First-principles data

EAM (force field) run on Ru in Fm-3m, +1% biaxial strain in the (111) plane, other dimensions held finished: total energy per atom referenced to zero strain = 8.781 meV/atom, average in-plane stress (tensile positive) = 10.17 GPa
r2SCAN run on TiMo3S6Te2 in P3m1, +1.6% biaxial strain in the (0001) plane finished: average DOS within approximately ±0.4 eV of the Fermi level = 0.235 states/eV per atom
PET-OMAD-S (machine-learned potential) run on Al5P2AsSb2 in Cc finished: bulk modulus = 65 GPa
PBEsol+DMFT run on Ru3Cu4Co in Amm2, constrained to the Ru3Rh4Co lattice finished: computed bandgap energy = 0.00 eV
PET-OMat-S (machine-learned potential) run on Rb2CdPbTe4 in P42/mcm finished: enthalpy of formation = -0.54 eV per atom
TM run on RbCuMgS2 in Cmme finished: enthalpy of formation = -1.05 eV per atom
HSE06 run on Sc6IrCo5 in Cmmm (remark: doubtful: it includes the strain energy of another functional's geometry) finished: enthalpy of formation = -0.57 eV per atom
HSEsol run on WTi5Al2 in P-4m2 finished: net spin moment = 0.63 μB/atom
rev-vdW-DF2 run on AlSeCl in Pmmn, at 2 GPa (remark: doubtful: two programs disagree under rev-vdW-DF2) finished: computed bandgap energy = 1.04 eV
PBEsol run on Ba3PSb in Pmmn finished: enthalpy of formation = -1.05 eV per atom
LDA run on Au3Cu2 in R-3m, constrained to the Pd3Cu2 lattice finished: average DOS within approximately ±0.2 eV of the Fermi level = 0.285 states/eV per atom
r2SCAN run on In5Br4I in C2/m, +1.2% shear strain between [001] and [010] finished: computed lowest direct band-gap energy E_dir = 1.468 eV
PET-OMat-S (machine-learned potential) run on PtCu in P213 finished: cell volume per atom = 14.2 A^3/atom
LDA run on CdHgZnS3 in P3m1 finished: bulk modulus = 80 GPa
r2SCAN run on W4Ta3Mo9 in Pm-3m finished: computed bandgap energy = 0.00 eV
HSE06 run on Rb2Ge2Se5 in P21/c, on the lattice of K2Ge2Se5 finished: computed lowest direct band-gap energy E_dir = 3.017 eV
HSE06 run on ordered ScTe0.5S0.5 in P4/mmm, constrained to the Sc2TeSe lattice finished: average DOS within approximately ±0.2 eV of the Fermi level = 0.515 states/eV per atom, average electron speed at the Fermi level = 7.205 10⁵ m/s
rVV10 run on C2H8BrN in C2/m finished: enthalpy of formation = -0.35 eV per atom
MACE-MPA-0 (machine-learned potential) run on CrCu3Te4 in P-43m finished: cell volume per atom = 26.9 A^3/atom
HSE06 run on Pu in Fm-3m (remark: not the ground state) finished: average DOS within approximately ±0.2 eV of the Fermi level = 2.168 states/eV per atom, electron spin polarization in an energy window around EF = 74.19 %, max. atomic spin moment ms = 5.190 Bohr magnetons
EAM (force field) run on WFe3Ni4 in I4/mmm, at 8 GPa finished: cell volume per atom = 11.1 A^3/atom
r2SCAN run on ordered Mg0.8Zn0.2Se in R-3m, constrained to the Cd4ZnSe5 lattice finished: average nearest-neighbour interatomic distance = 2.802 Å, ⟨dNN⟩ (Mg site, 6-fold coordination) = 2.821 Å
PBEsol run on SrCuNiP2 in F222, F222 order finished: enthalpy of formation = -0.74 eV per atom
vdW-DF3-opt2 run on Nb6MoPd in Pmmm (remark: doubtful: it includes the strain energy of another functional's geometry) finished: energy difference ΔE with respect to the I4/mmm ordered configuration = -23.80 meV/atom
PET-OMat-S (machine-learned potential) run on Zr4SiN5 in R-3m finished: enthalpy of formation = -1.34 eV per atom
r2SCAN run on Hf4CO in Cmmm finished: cell volume per atom = 15.8 A^3/atom
HSE06 run on BeHg3S4 in P-43m, +2.4% equibiaxial strain in (001) finished: electron effective mass = 0.14 mₑ
rev-vdW-DF2 run on Ga5Al3Te3Se5 in P3m1, sheared by +3.6% between the [11-20] and [1-100] axes finished: computed lowest direct band-gap energy E_dir = 0.270 eV
rVV10 run on C14H4Br10 in P-1, at 3 GPa finished: cell volume per atom = 15.2 A^3/atom; vs experimental value: C14H4Br10 (P-1) at ambient pressure: volume = 17.65 Å³/atom (273 K, diffraction)
HSE06 run on Hg2Zn2S3Te in R3m, +1% equibiaxial strain in (11-20) finished: computed bandgap energy = 0.00 eV
PET-OMat-S (machine-learned potential) run on LaPdIn2Si in I4mm (remark: without LO-TO splitting) finished: top zone-centre optical mode = 336 cm⁻¹
PBEsol run on FeNi9Cu2 in P4/mmm, +2.4% uniaxial strain along [001] finished: net spin moment = 0.61 μB/atom